[PBEsol] Mn2NiZn (P4/mmm), +2% uniaxial strain along [100]: density of states within about 0.2 eV of the Fermi energy = 0.724 states/eV per atom, ⟨vF⟩ = 3.308 10⁵ m/s, degree of spin polarisation around EF = -44.43 %, maximum local spin moment = 3.338 μB, E_strain = 0.515 meV per atom, longitudinal stress in uniaxial tension (+) or compression (−) = 0.680 GPa
[LDA (VWN)] ScInN₂ (#6): orientationally averaged effective hole mass (harmonic average) = 0.580 m₀
[SevenNet-l3i5 (machine-learned potential)] Sr2FeTeO6 (Fm-3m): cell volume per atom = 13.4 A^3/atom
[PBEsol] CePdGa₆ (#123), biaxially strained by -3% in the (100) plane (remark: doubtful: the average over energy may be far from the value at the Fermi level itself, and can even change the other way): density of states within about 0.2 eV of the Fermi energy = 0.780 states/eV per atom
[LDA] W₃MoS₈ (#187), applied [0001]–[112̄0] shear of +2.4%: calculated minimum direct band gap = 1.353 eV; vs experiment: Mo0.25W0.75S2 (alloy, P63/mmc): band gap = 2.27 eV (1 layer, 300 K, scanning tunnelling spectroscopy)
[PET-OMAD-S (machine-learned potential)] ZnPbSSe (#160): frequency of the lowest Γ-point optical mode (negative values denote imaginary frequencies) = 44.54 cm^-1
[PBEsol] TiNbN₂ (#123), biaxially strained by +1.5% in the (001) plane: calculated Eg = 0.00 eV
[PBE0] ScInGa2O6 (R3), -0.75% biaxial strain in the (0001) plane: calculated minimum direct band gap = 5.474 eV
[PBE] In₃PSb₂ (#139), +0.8% [001] uniaxial strain: a-axis lattice constant = 4.205 Å, cell length c = 18.11 Å, D_calc = 6.419 g/cm³, average nearest-neighbor distance = 2.846 Å, min. P–1NN distance = 2.703 Å, longest center-to-vertex distance in the P coordination polyhedron = 2.973 Å
[LDA] InGa2PAs2 (Imm2): orientationally averaged effective hole mass (harmonic average) = 0.061 m₀
[rev-vdW-DF2] CuBiNF (#160): D_calc = 8.704 g/cm³, average nearest-neighbor distance = 2.345 Å, a-axis lattice constant = 3.588 Å, cell length c = 15.69 Å, mean distance d_avg of the 3 nearest atoms from the F site = 2.582 Å
[GLLB-SC] SiO₂ (#15), -4.5% [010] uniaxial strain, lateral dimensions fixed (remark: doubtful): orientationally averaged effective hole mass (harmonic average) = 4.325 m₀